HSEsol run on CsTlSn2Se6 (No. 1) finished: calculated minimum vertical gap between the valence and conduction bands = 1.99 eV, density = 5.41 g/cc, decomposition energy ΔEd (compound minus competing phases) = 16 meV/atom
derived from r²SCAN and from AFQMC on cohesion (with the RPA's size correction) run on cristobalite-type BPO4 finished: volumetric cohesive energy from auxiliary-field quantum Monte Carlo = 0.564 eV/Å³
DFT-r2SCAN run on NaGaH4 (I41/a) finished: mean atomic volume = 11.7 Å³ per atom; vs observed: NaGaH4 (Cmcm): volume = 13.32 Å³/atom (diffraction)
DFT-r2SCAN run on La2CuFeO6 (No. 14) finished: magnetization M = 0.00 μ_B/atom
r²SCAN+U, with Eu²⁺ and U = 5 eV run on Eu3Al2P4 (C2/c), U: 5, valence: 2 finished: r2SCAN+U bandgap with 4f electrons treated as valence = 0.69 eV
PBE, unrelaxed run on CuHgO2 (No. 88) finished: avg. AM spin splitting (DFT-PBE) = 0.082 eV, maximal altermagnetic spin-splitting energy at the GGA-PBE level = 0.34 eV, largest PBE site magnetic moment = 0.45 Bohr magnetons
r²SCANh run on Li2BeSiO4 (I-42m) finished: calculated minimum vertical gap between the valence and conduction bands = 7.58 eV, density = 2.80 g/cc, decomposition energy ΔEd (compound minus competing phases) = 84 meV/atom; vs observed: Li2BeSiO4 (liberite, Pc): density = 2.69 g/cm³ (measured specific gravity)
HSE06, on the structure from r²SCAN, of the electrons alone, at long wavelengths run on ZnTiN2 (No. 156) finished: n (HSE06) = 2.993, optical birefringence from the HSE06 hybrid functional = 0.419
r²SCAN+U run on Ca2MnAlO5 (No. 62) (remark: the magnetic order is undecided) finished: maximum local magnetic moment = 3.35 Bohr magnetons, volume magnetization μ0M = 0.43 T, modulus of the electron spin polarization P(EF) = 100 %, min(E_non-FM) − EFM = 1 meV per magnetic atom
r²SCAN+U run on Li3CrF6 (R-3) (remark: the magnetic order is undecided) finished: maximum local magnetic moment = 2.40 Bohr magnetons, volume magnetization μ0M = 0.34 T, min(E_non-FM) − EFM = 0.0 meV per magnetic atom
DFT (LDA) run on Sm4MnNi3Si4 (No. 6) (remark: 4f moments left out) finished: magnetization M = 0.00 μ_B/atom
r²SCAN+U run on Cr(SO4)F (C2/c) finished: maximum local magnetic moment = 2.39 Bohr magnetons, volume magnetization μ0M = 0.00 T, min(E_non-FM) − EFM = -4 meV per magnetic atom
r²SCAN+U+rVV10 run on CoMoCl5 (No. 67) finished: mean atomic volume = 26.2 Å³ per atom
HSEsol run on CsCdAs (No. 129) finished: E_form = -0.50 eV/atom
phonons alone in PBEsol, at 300 K run on Ca3Mg2 (No. 166) finished: electronic mean free path ℓ at room temperature = 7.0 nm
DFT-PBE run on EuPdAs (No. 194) finished: mean atomic volume = 22.4 Å³ per atom
DFT-r2SCAN run on Na2Pd3H8 (No. 65) finished: density = 5.28 g/cc, decomposition energy ΔEd (compound minus competing phases) = 26 meV/atom, cohesive energy = 2.77 eV/atom, D(EF) = 0.14 per eV per atom
r²SCAN+rVV10 run on NiI4 (No. 12) finished: E_form = -0.13 eV/atom
DFT-r2SCAN run on Fe(OH)2F (No. 9) finished: magnetization M = 0.00 μ_B/atom
DFT-PBE run on LaCrS3 (Pnma) finished: mean atomic volume = 20.4 Å³ per atom
DFT-r2SCAN run on VNi5Be2 (No. 123) finished: B0 = 213 GPa
DFT-HSE06 run on Cd2V2O7 (No. 12) finished: calculated minimum vertical gap between the valence and conduction bands = 4.20 eV
DFT-r2SCAN run on LiZr2N3 (No. 71) finished: magnetization M = 0.00 μ_B/atom
r²SCAN+U run on LiFeVO4F (No. 2) finished: E_form = -2.33 eV/atom
DFT-PBE run on cubic NaClO3 finished: calculated minimum vertical gap between the valence and conduction bands = 5.60 eV
DFT-PBE run on Sc6NiSi2 (No. 140) finished: density = 3.54 g/cc, decomposition energy ΔEd (compound minus competing phases) = 111 meV/atom, cohesive energy = 4.76 eV/atom, D(EF) = 1.75 per eV per atom
DFT-r2SCAN run on TlInSnS4 (Pmma) finished: mean atomic volume = 27.1 Å³ per atom
DFT-r2SCAN run on Rb2RuNbO6 (No. 148) finished: magnetization M = 0.00 μ_B/atom
DFT-r2SCAN run on KGd4O2N3 (No. 166) finished: density = 7.75 g/cc, decomposition energy ΔEd (compound minus competing phases) = 1 meV/atom, cohesive energy = 5.93 eV/atom
r²SCAN+rVV10 run on Ba6PbSn2 (No. 189) finished: magnetization M = 0.00 μ_B/atom
r²SCAN+U+rVV10 run on FeCrBr4 (No. 7) finished: density = 4.53 g/cc
DFT-PBE run on EuRh3B2 (No. 191) finished: elastic shear modulus = 99 GPa, Young's modulus = 253 GPa